Task: estimate the r²SCAN+U+rVV10 result for rubidium manganese bromide in #194.
Answer: average Bader charge of Rb 0.88 e, average Bader charge of Mn 1.33 e and average Bader charge of Br -0.74 e

Task: estimate the r²SCAN+rVV10 result for Y2ScSb2 in P4/mbm.
Answer: magnetic moment 0.2 Bohr magnetons per atom

Q: What does r2SCAN give for GdLi8O6 in #148?
A: The magnetic moment is 0.4 Bohr magnetons per atom.

Task: estimate the r2SCAN result for BaScIrO6 in P312.
Answer: mean atomic volume 16 A^3/atom

Q: What does r²SCAN shifted to the HSE06 gap give for NaKSO4 in #156?
A: The RI at 589 nm (polarization ⊥ c) is 1.54 and the refractive index along the c axis at 589 nm is 1.55.
When NaKSO4 (P3m1) is measured, the refractive index is 1.49 (powder, at 589 nm, in the basal plane, grain immersion) and the refractive index is 1.494 (powder, at 589 nm, along c, grain immersion).

Q: What does r2SCAN give for LaMgAuGe2 in I-4m2?
A: The spectral reflectance R(λ) at 450 nm is 50 %, the spectral reflectance R(λ) at 550 nm is 50 %, the spectral reflectance R(λ) at 633 nm is 48 % and the spectral reflectance R(λ) at 650 nm is 48 %.

Q: What does HSE06 give for V3KO7 in #12?
A: The theoretical band gap is 2.2 eV.

Task: estimate the HSE06 result for alluaudite NaFe3P3O12.
Answer: theoretical Eg^dir 1.23 eV

Q: What does r²SCAN+U give for CoBaTe2O8 in #12?
A: The theoretical Eg^dir is 1.75 eV and the theoretical energy gap including spin-orbit interaction is 1.75 eV.

Task: estimate the r2SCAN result for RuNiP6 in #12.
Answer: average Bader volume of Ni 11.0 Å³, average Bader volume of Ru 15.2 Å³ and average Bader volume of P 16.2 Å³

Q: What does r²SCAN+rVV10 give for HgAsP in #160?
A: The elastic stiffness constant C11 is 100 GPa, the elastic stiffness constant C12 is 22.7 GPa, the elastic stiffness constant C13 is 11.2 GPa, the elastic stiffness constant C33 is 29.2 GPa, the elastic stiffness constant C44 is 4.4 GPa and the elastic stiffness constant C14 is 0.7 GPa.

Q: What does r2SCAN give for Cr4SiSe8 in #216?
A: The pressure derivative of the band gap is -8.4 meV/GPa, the theoretical band gap volume deformation potential is 0.47 eV, the theoretical dE_g^dir/d ln V is 0.44 eV, the d(log moment)/d(log volume) is 0.49 and the incompressibility K is 56.0 GPa.

Q: What does r2SCAN give for VCr3Al in Cm?
A: The elastic stiffness constant C44 is 106 GPa, the elastic stiffness constant C55 is 105 GPa, the elastic stiffness constant C66 is 108 GPa, the elastic stiffness constant C15 is 15.3 GPa, the elastic stiffness constant C25 is 0.3 GPa and the elastic stiffness constant C35 is -9.9 GPa.

Task: estimate the r²SCAN shifted to the HSE06 gap result for Ba6Ca2Ru3TaO18 in Cm.
Answer: long-wavelength limit of the optical refractive index n∞ 2.15, ion-clamped dielectric constant 4.63, 589 nm refractive index 2.26, birefringence Δn at long wavelengths 0.058, 589 nm birefringence 0.097 and direct-transition absorption onset at α = 1 × 10⁴ cm⁻¹ 2.79 eV

Q: What does r2SCAN give for CrPdO4 in #15?
A: The electron DOS effective mass is 11 m0, the conduction band effective density of states Nc at 300 K is 8.8e+20 per cm³, the energy difference between the first and second conduction bands is 0.00 eV, the hole effective mass mh* is 2.0 m0, the density of states effective mass of holes is 8.2 m0 and the 300 K effective density of valence-band states NV is 5.9e+20 per cm³.

Q: What does r²SCAN+rVV10 give for Sr6Sb2ON in #225?
A: The interband ε2 at 0.5 eV is 13, the interband ε2 at 0.75 eV is 5.7, the interband ε2 at 1 eV is 2.2, the interband ε2 at 1.25 eV is 3.7, the interband ε2 at 1.5 eV is 3.3 and the interband ε2 at 2 eV is 0.31.

Task: estimate the r2SCAN result for IrRu4Y2B4 in #69.
Answer: B 2p electron count per atom (filled states) 2.4 and centroid of the occupied B 2p PDOS (EF = 0) -3.80 eV

Task: estimate the r²SCAN+U+rVV10 result for Rb3NaV2Cl9 in C2/m.
Answer: electron DOS effective mass 9.0 m0, conduction band effective density of states Nc at 300 K 6.8e+20 per cm³, energy of the next same-spin conduction band above the lowest conduction band 2.00 eV, hole effective mass mh* 10 m0, density of states effective mass of holes 7.8 m0 and 300 K effective density of valence-band states NV 5.5e+20 per cm³

Q: What does r2SCAN give for Zn2Pt3Rh3 in #47?
A: The hyperbolic bandwidth is 0.00 eV and the average imaginary part of the interband relative permittivity (800–2500 nm) is 62.

Q: What does r2SCAN give for AgRh3Sc4 in #123?
A: The principal component of the electric field gradient at the silver site is 1.87 ×10²¹ V/m² and the ηQ(Ag) is 0.00.

Q: What does r²SCAN+U+rVV10 give for Cu2KCl4 in #70?
A: The absolute value of eQV_zz/h at the copper nucleus is 2.52 MHz, the highest nuclear quadrupole resonance frequency of copper is 1.30 MHz, the principal component of the electric field gradient at the chlorine site is -8.58 ×10²¹ V/m², the ηQ(Cl) is 0.34, the absolute value of eQV_zz/h at the chlorine nucleus is 17.0 MHz and the highest nuclear quadrupole resonance frequency of chlorine is 8.65 MHz.

Q: What does r²SCAN+U+rVV10 give for Li2AgMnBr6 in P1?
A: The average Bader charge of Li is 0.91 e, the average Bader charge of Ag is 0.64 e, the average Bader charge of Mn is 1.38 e and the average Bader charge of Br is -0.64 e.

Task: estimate the r2SCAN result for Ga6Rh4Ca in #187.
Answer: theoretical band gap 0.0 eV

Q: What does r2SCAN give for Zn4AuAg3 in #139?
A: The principal component of the electric field gradient at the zinc site is -0.37 ×10²¹ V/m², the ηQ(Zn) is 0.50, the absolute value of eQV_zz/h at the zinc nucleus is 1.10 MHz and the highest nuclear quadrupole resonance frequency of zinc is 0.316 MHz.

Task: estimate the r²SCAN shifted to the HSE06 gap result for Ba4La2Cu2O9 in P-4n2.
Answer: RI at 589 nm (polarization ⊥ c) 2.01 and refractive index along the c axis at 589 nm 2.36

Task: estimate the r²SCAN+U+rVV10 result for MgNiO2H2Cl2 in #156.
Answer: Ni 3d electron count per atom (filled states) 8.2, Ni 3d-band center vs. VBM (occupied states) -2.81 eV, O 2p electron count per atom (filled states) 5.2, O 2p-band center vs. VBM (occupied states) -3.51 eV, H 1s electron count per atom (filled states) 0.3 and H 1s-band center vs. VBM (occupied states) -6.06 eV

Q: What does r²SCAN+rVV10 give for CeRb2CsI8 in #10?
A: The magnetic moment is 0.0 Bohr magnetons per atom.

Q: What does r2SCAN give for AgMg4Ba5 in #123?
A: The Ba 5p electron count per atom (filled states) is 6.0, the centroid of the occupied Ba 5p PDOS (EF = 0) is -14.26 eV, the Ag 4d electron count per atom (filled states) is 9.9 and the centroid of the occupied Ag 4d PDOS (EF = 0) is -4.66 eV.

Q: What does r²SCAN+rVV10 give for Rb3AlBi2 in Ibam?
A: The absolute value of eQV_zz/h at the bismuth nucleus is 435 MHz and the highest nuclear quadrupole resonance frequency of bismuth is 72.2 MHz.

Q: What does r²SCAN shifted to the HSE06 gap + SOC give for Zn4CdTe5 in #156?
A: The RI at 589 nm (polarization ⊥ c) is 2.97 and the refractive index along the c axis at 589 nm is 3.06.

Q: What does r²SCAN+rVV10 shifted to the HSE06 gap give for Cu2NaCs3Cl6 in #164?
A: The direct-transition absorption onset at α = 1 × 10⁴ cm⁻¹ is 3.85 eV, the theoretical absorption edge offset above Eg is 0.20 eV, the direct-transition absorption onset at α = 10 × 10⁴ cm⁻¹ is 5.60 eV, the α at 589 nm (direct transitions only) is 0.00 per μm and the ideal PCE at 0.5 μm absorber thickness (direct transitions only) is 0.4 %.

Q: What does r2SCAN give for PbNb2O6 in R3?
A: The Pb 6s electron count per atom (filled states) is 1.8, the Pb 6s-band center vs. VBM (occupied states) is -5.30 eV, the Pb 6p electron count per atom (filled states) is 0.8, the Pb 6p-band center vs. VBM (occupied states) is -2.58 eV, the Nb 4d electron count per atom (filled states) is 2.5 and the Nb 4d-band center vs. VBM (occupied states) is -3.59 eV.